Simulation summary

Formula, Space group, System, Theory, Result, expt.
Sb2As2S5I2, "C2, No. 5", -, r²SCAN+rVV10, formation energy -0.2 eV/atom, -
CoRhAl2, Fm-3m, -, r²SCAN, average volume per atom 12 Å^3/atom, -
Heusler MgPd2In, -, -, r²SCAN, width of the hyperbolic energy window 0.00 eV; chroma √(a*² + b*²) 30; L* colour parameter 81; CIELAB a* 7; yellowness (b*) 29; minimum plasma frequency over polarization directions 8.01 eV, -
Ca3TeBr4, P-3m1, "temperature: 300, carriers: holes, doping: 19", phonons at Γ and the response to a field (r²SCAN+D3), static dielectric constant ε_s (AMSET input) 6.3; effective polar optical phonon energy ħω_po 30 meV, -
AgBiHgI6, "C2, No. 5", -, HSE, computed E_gap 2.0 eV, -
K2PdC2, "Immm, No. 71", -, r²SCAN, computed smallest valence-to-conduction band separation at the same k-point 1.42 eV, "K2PdC2 (P-3m1): smallest direct gap 2.55 eV (powder, diffuse reflectance)"
NaSnAs, "P6_3mc, No. 186", -, r²SCAN+rVV10, density 4.47 g/cm3; energy relative to the most stable decomposition products -23 meV/atom; cohesive energy (E_coh) 2.97 eV/atom, -
BaHfN2, "P4/nmm, No. 129", -, r²SCAN+rVV10, density 8.05 g/cm3; energy relative to the most stable decomposition products -111 meV/atom; cohesive energy (E_coh) 6.27 eV/atom, -